First-principles data

GGA-PBEsol predicts that the (001) face of Co2 Ge1 (space group No. 129) (11.7-Å-thick slab) has a theoretical band gap of 0.0 eV. When bulk Co2 Ge1 (hexagonal, P63/mmc) is measured, the band gap is 0 eV (metallic, no gap).

HISS gives a (100)-oriented film of Ca1 Mg1 Sb2 (t$_{film}$ ≈ 9 Å, surface ∥ parent {100}_tet, Li replacing the outermost Mg) a theoretical band gap of 0.0 eV.

HISS gives the (110) face of Ga4 Mg5 Zn1 (space group No. 123) (9.3-Å-thick slab) a theoretical band gap of 0.0 eV.

HISS predicts that a (11-20)-oriented film of As1 Cu1 Sr1 (thickness ≈ 8 Å, indices referred to the ordered cell) has a theoretical band gap of 1.1 eV.

GGA-PBEsol predicts that the (11-20) face of Al4 As4 Se1 Zn1 (space group No. 160) (4.0-Å-thick slab) has a theoretical band gap of 1.9 eV.

GGA-PBEsol predicts that the (100) face of Ga1 Hf2 Ni2 (space group No. 127) (10.3-Å-thick slab) has a theoretical band gap of 0.0 eV.

HSE predicts that the (11-20) surface of La2PTe (space group R3m) (12.7 Å film) has a theoretical band gap of 0.0 eV.

HSE predicts that the (100) surface of MgHg4Se5 (space group I-4m2) (6.5 Å film) has a theoretical band gap of 1.4 eV.

GGA-PBEsol gives the (101) surface of VRu3Ge2 (space group P4/mmm) (8.5 Å film) a theoretical band gap of 0.0 eV.

HSE gives In2 Ru1 Zr6 (space group No. 189) a theoretical band gap of 0.0 eV.

HSE predicts that the (010) surface of WMoGeSi3 (space group Cmcm) (4.0 Å film) has a theoretical band gap of 0.0 eV.

HSE predicts that Al1 As1 Ba2 Sn1 (space group No. 11) has a theoretical band gap of 0.5 eV.

M08-SO predicts that Ag1 Cl6 Co1 Cs2 (space group No. 164) has a theoretical band gap of 5.8 eV.

PBEsol+DMFT gives H2 K1 Mn1 O5 P1 (space group No. 31) (remark: not the ground state) a theoretical band gap of 5.4 eV.

HSE gives the (11-20) face of Co1 Pt2 Rh1 (space group No. 166) (9.4-Å-thick slab) a theoretical band gap of 0.0 eV.

HSE12 predicts that Se2 Zr1 (space group No. 186) has a theoretical band gap of 1.4 eV. As measured, Se2 Zr1 (P-3m1) has a band gap of 1.18 eV.

r²SCAN predicts that the (001) face of aragonite CaCO$_3$ (4.0-Å-thick slab) has a theoretical band gap of 4.7 eV.

HISS gives an isolated sheet of Mo1 Se1 Te1 (space group No. 44) (1L nanosheet) a theoretical band gap of 1.6 eV.

GGA-PBEsol predicts that the (0001) face of Eu1 F1 O1 (space group No. 166) (12.8-Å-thick slab) has a theoretical band gap of 0.0 eV.

SCAN gives Rh5 Si3 (space group No. 55) a theoretical band gap of 0.0 eV.

HSE predicts that the (001) face of N5 Nb3 Ti2 (space group No. 12) (4.8-Å-thick slab) has a theoretical band gap of 0.0 eV.

HISS gives Ta3 Te4 (space group No. 176) a theoretical band gap of 0.0 eV.

GGA-PBEsol predicts that CaCu2P2 (space group P4/nmm) has a theoretical band gap of 0.0 eV.

HISS gives the (100) face of Al4 Ni3 Pt1 (space group No. 139) (8.2-Å-thick slab) a theoretical band gap of 0.0 eV.